Simulation summary

ordered W0.5Mo0.5Co3 (space group P-6m2, hexagonal), uniaxially strained by +2% along [11-20] | GGA-PBE | magnetic moment 0.23 μB per atom
RuCoNi2 (space group F-43m, cubic) | GGA-PBE | magnetic moment 1.06 μB per atom
Mn2FeO6, sheet | GGA-PBE (remark: not the ground state) | magnetic moment 0.89 μB per atom
MnTiO3 (space group R3c), at 2 GPa | BLYP | magnetic moment 0.00 μB per atom
Cr2As (space group P4/nmm, tetragonal), biaxial ε∥ = -2%, (001) plane | GGA-PBEsol (remark: doubtful) | magnetic moment 0.00 μB per atom
ordered CoGe0.4Si0.6 (space group C2/m, monoclinic) | r²SCAN | magnetic moment 0.30 μB per atom
CaLa2Co2 (space group C2/c, monoclinic) | GGA-PBE | magnetic moment 0.00 μB per atom
MnFeNi (space group I4mm) | r²SCAN (remark: not the ground state) | magnetic moment 2.23 μB per atom
Mn2PAs (space group Pmn21), +3% biaxial strain in the (001) plane | GGA-PBE | magnetic moment 0.81 μB per atom
CoAg2Al (space group P3m1, trigonal), FM | r²SCAN | magnetic moment 0.37 μB per atom
Zr3Ni4Si6 (space group I4/mmm, tetragonal) | GGA-PBE | magnetic moment 0.00 μB per atom
B1 gadolinium nitride, (001) biaxial strain, ε∥ = -4.5%, ε⊥ = 0 | GGA-PBE | magnetic moment 3.49 μB per atom; vs experimental value: unstrained GdN (Fm-3m): saturation moment per atom 3.3 μB (0 K)
BaMnSb2 (space group I4/mmm, tetragonal), biaxial ε∥ = +2.4%, (001) plane | GGA-PBE (remark: not the ground state) | magnetic moment 1.02 μB per atom
MnSbSe2I (space group C2/m, monoclinic), spins antiparallel between neighbouring (001) planes | WC | magnetic moment 0.00 μB per atom
Sr2MnFeO6 (space group P4/mmm, tetragonal), +2.25% [110]/[001] shear strain | WC | magnetic moment 0.65 μB per atom
YMoSe3 (space group P3m1) | DFT-LDA | magnetic moment 0.03 μB per atom
Fe4Co3Ni (space group I4/mmm, tetragonal), biaxial ε∥ = +2.4%, (100) plane | GGA-PBE | magnetic moment 2.15 μB per atom
perovskite-type GdRh3B | GGA-PBE | magnetic moment 1.37 μB per atom; vs experimental value: saturation moment per atom 1.384 μB (cubic perovskite, powder, in a saturating field, SQUID magnetometry)
Li3Co2CuO6 (space group C2/m, monoclinic) | WC | magnetic moment 0.16 μB per atom
CoNiCuIn (space group F-43m, cubic), lattice parameters set to CoNiCuAl values | GGA-PBEsol | magnetic moment 0.00 μB per atom
Ta3MnGa2C (space group Fd-3m, cubic) | GGA-PBE | magnetic moment 0.27 μB per atom
WVSi2 (space group Pmc2_1, orthorhombic), lattice parameters set to WTiSi2 values | DFT-LDA | magnetic moment 0.04 μB per atom
LaTiO2Te (space group P4/mmm, tetragonal) | LAK | magnetic moment 0.12 μB per atom
Zr9V4Co (space group P6_3/mmc, hexagonal) | GGA-PBE | magnetic moment 0.00 μB per atom